Computed values

Formula  Symmetry  Case  Theory  Remark  Result  experiment
tetragonal Fe-Bi compound FeBi₂  I4/mcm, tetragonal  point defect Sn_Bi, 1 in 16  rMS-RPBEl  doubtful: it includes the strain energy of another functional's geometry  ΔE_sub -0.32 eV  -
HfTe3  P21/m  V substituting for Hf, 1 in 8  r²SCAN+rVV10  -  cell parameter a 5.886 Å; cell length b 3.877 Å; cell parameter along the c axis 10.19 Å; average nearest-neighbor distance at the 8-coordinate dopant site 2.915 Å; change in average atomic volume -0.704 %  -
rhombohedral AcOH(101̄0) surface  R3̄m, rhombohedral  4.8 Å film  BEEF-vdW  -  electron affinity (EA) 2.84 eV  -
monoclinic Ca₅ZnO₆ (calcium zinc oxide)  C2/m, monoclinic  point defect In_Ca (site 3 of 3), 1 in 20  DFT-PBEsol  -  ΔE_sub 4.65 eV  -
orthorhombic Ba-Ag-Zn compound Ba₂AgZn₃  Fmmm, orthorhombic  -  hybrid DFT (HSE06)  -  DOS near EF (about ±0.4 eV) 0.616 states/eV per atom  -
tetragonal Mn₂Ge (manganese germanide)  I4/mmm, tetragonal  (001) surface plane, 6.1 Å film  DFT-PBEsol  -  mean nearest-neighbor separation 2.486 Å; distance between the top and bottom atomic planes of the slab 3.615 Å; minimum nearest-neighbour distance 2.486 Å  -
tetragonal Ag-Al compound Ag₆Al(001) surface  I4/mmm, tetragonal  13.5 Å film  DFT (r2SCAN)  -  mean nearest-neighbor separation 2.811 Å; distance between the top and bottom atomic planes of the slab 11.62 Å; minimum nearest-neighbour distance 2.749 Å  -
CdSnZn2Te4  C2/m  (100) surface, 6.8 Å film  DFT (r2SCAN)  -  mean nearest-neighbor separation 2.677 Å; distance between the top and bottom atomic planes of the slab 4.574 Å; minimum nearest-neighbour distance 2.543 Å  -
cubic Ta₂Co₆B (tantalum cobalt boride)  Fm3̄m, cubic  -  SOGGA  -  calculated Eg 0.00 eV  -
tetragonal Pb₃SnS₂Se₂(110) surface  P4/mmm, tetragonal  11.9 Å film  DFT (r2SCAN)  -  electron affinity (EA) 3.10 eV  -
orthorhombic Cs₃RbIr₂Cl₂Br₁₀  Pmm2, orthorhombic  -  PET-OMat-S (machine-learned potential)  -  formation enthalpy -1.18 eV/atom  -
tetragonal La-Y-Ga compound LaYGa₂(110) surface  P4/mmm, tetragonal  5.1 Å film  DFT (r2SCAN)  -  surface energy σ 0.99 J m-2  -
tetragonal Hf₄NbN₄ (hafnium niobium nitride)  I4/m, tetragonal  (001) surface plane, 4.5 Å film  DFT-PBEsol  -  workfunction 2.84 eV  -
rhombohedral ordered W₀.₅Mo₀.₅Se₂  R3m, rhombohedral  point defect W_Mo (q = 0), 24-atom cell  hybrid DFT (HSE06)  -  calculated width of the largest electronic gap close to EF 1.439 eV; calculated HOMO-LUMO energy gap ΔEHL 1.439 eV  W0.5Mo0.5Se2 (monolayer, P63/mmc): optical gap 1.65 eV (monolayer, 12 K, photoluminescence)
orthorhombic TaIrSi (tantalum iridium silicide)  Pnma, orthorhombic  point defect Al_Si, 1 in 8  hybrid DFT (HSE06)  -  DOS near EF (about ±0.4 eV) 0.239 states/eV per atom  -
V2CS  R-3m  -  SevenNet-l3i5 (machine-learned potential)  -  elastic stiffness constant C44 100.9 GPa; νH 0.337; longitudinal sound velocity vl (polycrystalline) 7.564 km s⁻¹; speed of sound (shear waves, polycrystal) 3.755 km s⁻¹; elastic-constant Debye temperature TD 560.0 K  -
orthorhombic Mo-Ir-Pt-Al compound Mo₁₂Ir₂PtAl  Pmm2, orthorhombic  point defect Hᵢ (q = 0), 32-atom cell  r²SCAN+SOC  -  DOS near EF (about ±0.4 eV) 0.797 states/eV per atom  -
monoclinic Sr₃Cd₂P₄ (strontium cadmium phosphide)  C2/m, monoclinic  (010) surface plane, 4.3 Å film  DFT (r2SCAN)  -  electron affinity (EA) 2.48 eV  -
triclinic Pb₂AuI₇ (lead gold iodide)  P1̄, triclinic  point defect Iᵢ (q = 0), 30-atom cell, from the pure elements  DFT-PBEsol  -  defect formation energy 0.53 eV  -
rhombohedral La-Pt-Al compound La₂PtAl(112̄0) surface  R3m, rhombohedral  11.3 Å film  hybrid DFT (HSE06)  -  calculated Eg 0.00 eV  -
SrNiIn  Pnma  -  DFT (r2SCAN)  -  calculated density 6.219 g/cm³; mean nearest-neighbor separation 2.842 Å; cell parameter a 7.490 Å; cell length b 4.481 Å; cell parameter along the c axis 8.310 Å; average distance d_avg from Ni to the 9 nearest atoms 3.005 Å  -
orthorhombic In₂BiTe (indium bismuth telluride)  Cmcm, orthorhombic  -  OFR2  -  DOS near EF (about ±0.2 eV) 0.311 states/eV per atom  -
rhombohedral KBiSTe(112̄0) surface  R3m, rhombohedral  8.6 Å film  HSE12  -  electron affinity (EA) 2.44 eV  -
monoclinic InSbSe  Cm, monoclinic  nanosheet, 2 layers  r²SCAN+D3(BJ)  -  energy of cleavage 0.27 J m-2  -
SrNi3Si2  P63/mmc  neutral Sr vacancy, 36-atom cell  DFT (r2SCAN)  -  DOS near EF (about ±0.4 eV) 0.471 states/eV per atom  -
orthorhombic Tl₂PdClBr₃(010) surface  Amm2, orthorhombic  10.1 Å film  mBEEF  -  electron affinity (EA) 4.02 eV  -
tetragonal Ti₂TaGe₂ (titanium tantalum germanide)  P4/mbm, tetragonal  point defect V_Ti (q = 0), 30-atom cell  vdW-DF  -  DOS near EF (about ±0.4 eV) 0.587 states/eV per atom  -
orthorhombic ordered Bi₂S₁.₅Se₁.₅(110) surface  Pmc2₁, orthorhombic  7.8 Å film  BEEF-vdW  doubtful: it includes the strain energy of another functional's geometry  surface energy σ 0.35 J m-2  -
TiNiSi-type LaPdSn  -  -  hybrid DFT (HSE06)  -  DOS near EF (about ±0.4 eV) 0.570 states/eV per atom  -
monoclinic Ba₂CoB₂O₆(010) surface  C2/m, monoclinic  7.9 Å film  hybrid DFT (HSE06)  not the ground state  electron affinity (EA) 1.52 eV  -
orthorhombic Ta-Nb-Cu-Al compound TaNbCu₂Al₂  Amm2, orthorhombic  -  DFT (r2SCAN)  -  cell parameter a 8.040 Å; cell length b 5.047 Å; cell parameter along the c axis 8.541 Å  -
ZrTaSi  P4/nmm  (100) surface, 5.7 Å film  vdW-DF3-opt2  -  DOS near EF (about ±0.2 eV) 1.173 states/eV per atom  -